Computed values

Calculations on Sn2SiGeO8 in Pmmm (+0.5% biaxial strain in the (001) plane) with AM05 yield an electron effective mass m* of 0.17 m_0. Calculations on stannite-type copper zinc tin sulphide (uniaxial strain ε = +0.5% along [001]) with DFT (PBE) yield a volume of 20 Å3/atom. In experiments on unstrained Cu2ZnSnS4 (I-4), the volume is 20.02 Å³/atom (293 K, diffraction). Calculations on orthorhombic Ho₃Ni₂Al₉ in Immm with DFT (PBE) yield a unit-cell parameter a of 4.220 Å, a unit-cell edge length b of 9.874 Å and a unit cell dimension c of 12.08 Å. Calculations on orthorhombic Sn₂BiTaO₆ in Pmm2 with r2SCAN+rVV10 yield a calculated Eg (direct) of 2.000 eV.